Formula & Space group & System & observed & Functional & Remark & V/N [Å³ per atom] \\
\hline
La$_{2}$Sc$_{2}$Sn$_{2}$O & No. 139 & - & - & DFT (r2SCAN) & - & 24.4 \\
Th$_{3}$N$_{4}$ & No. 166 & - & volume = 16.94 Å³/atom (diffraction) & DFT (r2SCAN) & - & 17.0 \\
B0.964Sb0.036N & P63/mmc & random alloy & - & r²SCAN+rVV10 & The cell didn't keep the structure that is given, since its atoms moved up to 1.2 Å from their sites, so its values are those of a distorted form & 9.7 \\
LaFeB & No. 129 & - & - & r²SCAN+rVV10 & - & 18.3 \\
Ag$_{2}$NiScF$_{7}$ & No. 44 & - & - & r²SCAN+U & - & 13.8 \\
Cu$_{2}$Cd$_{0.083}$Zn$_{0.917}$GeSe$_{4}$ & No. 121 & random alloy & - & DFT (r2SCAN) & - & 21.9 \\
MnIBr$_{4}$ & No. 15 & - & - & r²SCAN+U+rVV10 & - & 32.9 \\
CaHg$_{3}$Br$_{8}$ & No. 166 & - & - & r²SCAN+rVV10 & - & 30.1 \\
CaEuI$_{4}$ & No. 10 & - & - & r²SCAN+rVV10 & - & 42.1 \\
Ba$_{3}$V$_{0.2}$Nb$_{1.8}$O$_{8}$ & No. 166 & random alloy & - & DFT (r2SCAN) & - & 17.3 \\
C10H8Cl2Cu2N2 & P21/c & - & volume = 11.51 Å³/atom (293 K, diffraction) & r²SCAN+rVV10 & - & 10.8 \\
Sr0.238Ba0.762TiO3 & Pm-3m & random alloy & - & DFT (r2SCAN) & The cell didn't keep the structure that is given, since the atoms of one kind of site moved 0.12 Å together, so its values are those of a distorted form & 12.8 \\
Ti$_{0.381}$Sn$_{0.619}$O$_{2}$ & No. 136 & random alloy & - & DFT (r2SCAN) & - & 11.5 \\
Hf$_{2}$Co$_{12}$P$_{7}$ & No. 174 & - & - & DFT (r2SCAN) & - & 11.3 \\
Sr$_{2}$V$_{0.5}$Mn$_{0.5}$O$_{4}$ & No. 139 & random alloy & - & r²SCAN+U & - & 13.2 \\
Ca$_{0.75}$Sr$_{0.25}$V$_{3}$O$_{7}$ & No. 62 & random alloy & - & r²SCAN+U & - & 13.2 \\
CsScMo$_{2}$O$_{8}$ & No. 164 & - & - & DFT (r2SCAN) & - & 19.9 \\
Sc6SiS5 & C2/m & - & - & DFT (r2SCAN) & - & 18.2 \\
CuAlTeSe & I-42d & random alloy & - & r²SCAN+rVV10 & - & 24.1 \\
HgS$_{0.743}$Te$_{0.257}$ & No. 216 & random alloy & - & r²SCAN+rVV10 & - & 27.6 \\
Zn$_{0.257}$Cd$_{0.743}$Te & No. 216 & random alloy & - & r²SCAN+rVV10 & - & 32.8 \\
Lu(SH)S & No. 36 & - & - & r²SCAN+rVV10 & - & 21.6 \\
MgSiP1.5As0.5 & I-42d & random alloy & - & DFT (r2SCAN) & - & 21.4 \\
CaAs$_{2}$O$_{6}$ & No. 162 & - & - & DFT (r2SCAN) & - & 11.5 \\